Computed values

compound, symmetry, case, observed, theory, remark, result
NbRuN₂, P6̄, at 6 GPa, -, DFT (PBEsol), -, density of states within about 0.4 eV of the Fermi level 0.612 states/eV per atom
NbMoN₂, Cm, +1% biaxial strain in the (001) plane, -, DFT (PBEsol), -, "density of states within about 0.4 eV of the Fermi level 0.383 states/eV per atom; energy relative to the unstrained cell 4.358 meV/atom; mean in-plane stress, positive in tension 7.172 GPa"
ordered PdTeSe₀.₅S₀.₅, P3m1, P3m1 order with 25% unlike pairs, -, DFT-LDA, -, density of states within about 0.4 eV of the Fermi level 0.451 states/eV per atom; energy relative to the P3m1 order with 50% unlike pairs 29.28 meV/atom
In₂GaBi₃, C222, +0.8% biaxial strain in the (100) plane, -, PBE+D3(BJ), -, density of states within about 0.4 eV of the Fermi level 0.363 states/eV per atom
TiMo₃S₈, P6̄m2, -2% biaxial strain in the (0001) plane, -, r²SCAN+D3(BJ), "doubtful: the average over energy may be far from the value at the Fermi level itself, and can even change the other way", density of states within about 0.4 eV of the Fermi level 0.111 states/eV per atom
α-Na₂IrO₃, -, -2.4% uniaxial strain along [010], "unstrained Na2IrO3 (C2/m): ordered moment 0.22 μB (single crystal, for Ir, single-crystal neutron diffraction)", DFT (PBEsol), -, "density of states within about 0.4 eV of the Fermi level 0.478 states/eV per atom; spin polarisation near the Fermi level -38.97 %; largest spin moment on one atom 0.442 μB; energy relative to the unstrained cell 2.614 meV/atom; uniaxial stress, positive in tension -3.119 GPa"
Al₂B₄N₅P, Cm, -, -, r²SCAN+rVV10, -, density of states within about 0.4 eV of the Fermi level 0.083 states/eV per atom
NbW₃S₇Se, Pm, +2% uniaxial strain along [100], -, PBE+D3(BJ), -, "density of states within about 0.4 eV of the Fermi level 0.230 states/eV per atom; energy relative to the unstrained cell 4.332 meV/atom; uniaxial stress, positive in tension 4.066 GPa"